With r2SCAN+rVV10, we obtain for SnNbS2 (space group R-3m) an average volume per atom of 21 Å³ per atom. As measured, SnNbS2 (P63/mmc) has a volume of 20.78 Å³/atom (diffraction).
With r2SCAN+U, we obtain for the Ni9Co2O12 (1 1 -2) surface (space group C2/m) a γ_surf of 1.7 J/m².
Calculations on Rh2InSn2 (space group P-3m1) with r²SCAN yield a mass per unit volume of 9.57 g cm⁻³, an energy relative to the most stable decomposition products of 11 meV atom⁻¹, an E_coh per atom of 4.42 eV atom⁻¹ and an electronic density of states at the Fermi level N(EF) of 0.24 per eV per atom.
Calculations on alpha-NbO2 (space group I41/a) with r²SCAN yield a total magnetic moment per atom of 0.0 Bohr magnetons per atom.